Simulation summary

formula	symmetry	case	measured	method	remark	calculated E_gap [eV]
Sm₃BiO₆	No. 206	-	-	hybrid DFT (HSE06)	4f levels left out	3.5
HgZn₁₆Be₁₅Se₃₂	No. 82	-	-	B3LYP	-	3.4
Ag2CdSnS4	I-42m	-	-	hybrid DFT (HSE06)	-	1.3
Sc₂ZrN₃	No. 12	-	-	DFT (r2SCAN)	-	0.0
wurtzite InSb	No. 186	-	InSb (sphalerite, F-43m): band gap 0.18 eV (at Γ)	HSE06 with spin-orbit coupling	-	0.1
1T-HfSe₂	-	-	band gap 1.1 eV	an optimally tuned hybrid with spin-orbit coupling	-	1.2
Cs24Cr7O25(SO3)	P1	-	-	hybrid DFT (HSE06)	-	2.5
Sc₆TeO₁₂	No. 148	-	-	hybrid DFT (HSE06)	-	5.4
ZnRh₂O₄	No. 227	-	optical gap 2.1 eV (absorption onset, p-type)	DD-r2SCANH with spin-orbit coupling	-	2.8
SnTa₂O₆	No. 15	-	-	hybrid DFT (HSE06)	-	3.1
cubic Ag₂O	-	spin-paired calculation	Ag2O (Pn-3m): band gap 1.2 eV	r2SCAN+U	-	0.2
LiBa₄B₃N₆	No. 229	-	-	G0W0 with spin-orbit coupling	-	3.8